First-principles data

According to rev-vdW-DF2, NbSeSH (R3m) (1 + 1 superlattice) has a me* of 0.70 m₀.
According to HSE06 hybrid DFT, IrSnSe (P21/c, monoclinic) has an E_form of -0.53 eV/atom.
According to GGA-PBEsol, Sr2CaMgPb2 (P21/c) (2 + 2 superlattice) has a theoretical band gap of 0.00 eV.
At the DFT-LDA level, ZrTiTa2V4Ge4 (Pmm2, orthorhombic) (periodic 2/2 multilayer) shows an average DOS within approximately ±0.4 eV of the Fermi level of 0.536 states/eV per atom.
At the MACE-MPA-0 (machine-learned potential) level, VRuCoPt (Pmmm, orthorhombic) shows a polycrystalline shear modulus in the Voigt-Reuss-Hill approximation of 143.8 GPa, a Young's modulus (Voigt–Reuss–Hill average) of 362.3 GPa, a highest Gamma-point phonon wavenumber of the calculated cell of 205.2 cm^-1, a νH of 0.260, a polycrystalline P-wave velocity of 5.906 km/s and an aggregate shear-wave velocity VS of 3.366 km/s.
According to HSE06 hybrid DFT, B2AsP (P-4m2, tetragonal) (periodic 1/1 multilayer) has a theoretical band gap of 1.81 eV.
At the BLYP level, Zr2Co2Pd (Immm) shows an average DOS within approximately ±0.4 eV of the Fermi level of 0.946 states/eV per atom.
At the GGA-PBEsol level, Sc4Fe4Si3Ge (Pm, monoclinic) shows an average DOS within approximately ±0.4 eV of the Fermi level of 1.012 states/eV per atom.
At the EAM (force field) level, AgCu2 (Cmcm, orthorhombic) (remark: doubtful: it relaxed to a cell whose proportions differ from the given one's by over 8%) shows a compression modulus of 119 GPa.
At the DSH level, Ga2S2Te (I41md) shows an energy at which optical absorption first reaches 10 per micrometre of 3.821 eV, a spectral reflectance at 589 nm of 18.33 %, a refractive index at a wavelength of 589 nm of 2.497, an extinction coefficient k at 589 nm of 0.000, a refractive index at a wavelength of 193 nm of 2.578 and an extinction coefficient k at 193 nm of 1.917.
At the HSE06 hybrid DFT level, CoPdPt6Si2Ge2 (P1) (2 + 2 superlattice) shows an E_form of -0.56 eV/atom.
According to GGA-PBEsol, MoWPt4 (Pmmn, orthorhombic) (periodic 2/2 multilayer) has an average DOS within approximately ±0.4 eV of the Fermi level of 0.548 states/eV per atom.
According to GGA-PBEsol, HfTi2N (Cmc21, orthorhombic) has an E_form of -1.04 eV/atom.
In the lab, DyH3 (P-3c1) shows a bulk modulus of 82 GPa (compression in silicone oil). According to MACE-MPA-0 (machine-learned potential), DyH3 (P63/mmc, hexagonal) has a compression modulus of 96 GPa.
According to GGA-PBEsol, TiTaRe4 (F-43m, cubic) has a cell volume per atom of 16.0 Å³ per atom.
At the PBEsol+DMFT level, Sc4Co3Ga (P4/mmm) shows a theoretical band gap of 0.00 eV.
At the HSE06 hybrid DFT level, hexagonal La2O3 (remark: doubtful) shows a mh* (harmonic average over directions) of 1.616 m₀.
According to rev-vdW-DF2, TaNbN2 (Pbcm, orthorhombic) (periodic 2/2 multilayer) has an average DOS within approximately ±0.4 eV of the Fermi level of 0.196 states/eV per atom.
According to SevenNet-0 (machine-learned potential), Mn2N (Pnnm, orthorhombic) has an E_form of -0.32 eV/atom.
At the r2SCAN meta-GGA level, LaCoCuSi2 (P4/nmm, tetragonal) shows an average DOS within approximately ±0.4 eV of the Fermi level of 0.610 states/eV per atom.
According to PET-OMat-S (machine-learned potential), NbGa (I41/amd, tetragonal) has a c44 of 57.65 GPa, a νH of 0.280, a polycrystalline P-wave velocity of 5.625 km/s, an aggregate shear-wave velocity VS of 3.109 km/s and a Debye temperature from elastic constants of 402.2 K.
At the r²SCAN+D3(BJ) level, Cs2LuScTe4 (R-3m, rhombohedral) (periodic 1/1 multilayer) shows an E_form of -1.53 eV/atom.
At the SevenNet-0 (machine-learned potential) level, K2ZnCdF6 (P4/mmm, tetragonal) (periodic 1/1 multilayer) shows an E_form of -2.47 eV/atom.
According to BEEF-vdW, Zr4Pt4SiGe3 (Pm) has an average DOS within approximately ±0.4 eV of the Fermi level of 0.300 states/eV per atom.